C16H6F4N2O2 (P21/c, #14), under 2 GPa pressure
functional: HSE06+D3(BJ)
volume: 9.3 Å^3/atom
experimental value: C16H6F4N2O2 (P21/c) at ambient pressure: volume 10.29 Å³/atom (100 K, diffraction)

ZrGaMg2 (I4/mmm, #139), in the unit cell of ZrGaAl2
functional: MS1
density of states within about 0.2 eV of the Fermi energy: 0.862 states/eV per atom
avg. Fermi velocity v_F: 3.791 10⁵ m/s

UCoGa5 (P4/mmm), +2% uniaxial strain along [001]
functional: r²SCAN+SOC
volume: 16.9 Å^3/atom
experimental value: unstrained UCoGa5 (P4/mmm): volume 17.21 Å³/atom (diffraction)

Co2Pt5Ge3Si5 (R3m)
functional: GAM
density of states within about 0.4 eV of the Fermi energy: 0.598 states/eV per atom

ZrIrNiSn (R3m, #160), +2.4% uniaxial strain parallel to [11-20]
functional: DFT (PBEsol)
volume: 16.4 Å^3/atom

Ru8Ga (I4/mmm, #139)
functional: DFT (r2SCAN)
ΔE_f: 0.03 eV per atom

Cu3Bi (Pmmn, #59)
functional: PET-OMat-S (machine-learned potential)
modulus of rigidity (Hill average): 29.26 GPa
Hill-averaged Young's modulus: 78.92 GPa
Voigt-Reuss-Hill Poisson ratio ν_VRH: 0.348
polycrystalline longitudinal sound velocity: 3.523 km/s
shear sound speed (polycrystalline): 1.699 km/s
θ_D from the mean sound velocity: 223.9 K

ScHfTaO6 (P-31c, #163)
functional: TPSS
ΔE_f: -3.24 eV per atom

WSe2 (P-6m2, #187), ε_biax = -3% in the (0001) plane
functional: r²SCAN+D3(BJ)
computed E_g (direct): 2.035 eV
experimental value: WSe2 (P63/mmc): smallest direct gap 1.69 eV (as the energy of the A exciton, extrapolated to 0 K, by reflectance contrast spectroscopy, on a flake 20 nm thick)

Ag3TaSSe3 (R3m, #160), ε_biax = -1% in the (11-20) plane
functional: DFT (LDA)
computed E_g (direct): 2.071 eV

TaAu (P4/mmm, #123)
functional: hybrid DFT (HSE06)
density of states within about 0.2 eV of the Fermi energy: 0.519 states/eV per atom
avg. Fermi velocity v_F: 7.839 10⁵ m/s
modulus of rigidity (Hill average): 84.87 GPa
Hill-averaged Young's modulus: 224.4 GPa
c11: 337.9 GPa
c12: 134.7 GPa

TiTa2Mo (Fm-3m, #225)
functional: PBEsol+DMFT
largest paramagnetic-state d-shell local moment at long times: 0.329 μ_B
largest unscreened (instantaneous) d-shell local moment: 1.731 μ_B
m*/m_band: 1.126

ScHfGa4 (F-43m, #216)
functional: DFT (r2SCAN)
volume: 16.8 Å^3/atom

Au2SnBi (P-6m2, #187), 100% unlike-species pairs, P-6m2 ordering
functional: BEEF-vdW
volume: 26.3 Å^3/atom

K2HfTaO6 (P4/mmm, #123), 67% unlike-species pairs, P4/mmm ordering
functional: DFT (r2SCAN)
crystallographic density D_x: 6.587 g/cm^3
average nearest-neighbor distance: 2.175 Å

TaPb2 (Fddd, #70), +1% uniaxial strain parallel to [010]
functional: DFT (r2SCAN)
longest Pb bond length in the first coordination shell: 3.744 Å
average transverse strain: -0.330 %

cubic KCdF3 (Pm-3m, #221), in the unit cell of RbCdF3
functional: G0W0+BSE
lowest direct exciton binding energy: 1.498 eV
lowest optically allowed excitonic transition energy: 6.476 eV
strong optical absorption onset E_onset at 10 μm⁻¹: 6.251 eV
reflectance R at λ = 589 nm: 3.829 %
optical constant n at 589 nm: 1.487
experimental value: unstrained KCdF3 (Pnma): refractive index 1.46 (at 589 nm)

C4H12Si (Pnma, #62), under 8 GPa pressure
functional: rVV10
harmonic average of the effective mass of holes over crystal directions: 1.342 mₑ

Zn5SeTe4 (Cm), +1% uniaxial strain along [001]
functional: DFT (PBEsol)
volume: 26.9 Å^3/atom

Rb2SiH6 (Fm-3m, #225), ε_biax = -1% in the (111) plane
functional: hybrid DFT (HSE06)
volume: 14.8 Å^3/atom

Mg5SSeTe3 (R3m)
functional: DFT (PBEsol)
ΔE_f: -0.98 eV per atom

Y2Pt2In (P4/mbm)
functional: DFT (r2SCAN)
volume: 22.0 Å^3/atom

SrPb2SnTe3S (Pm, #6), in the unit cell of CaPb2SnTe3S
functional: mTASK
computed energy band gap: 1.31 eV

Ni2Te3 (R-3m, #166), under 4.5 GPa pressure
functional: PBEsol+DMFT
remark: doubtful: the run may have ended in a false, metastable or unconverged electronic or spin state
m*/m_band: 1.050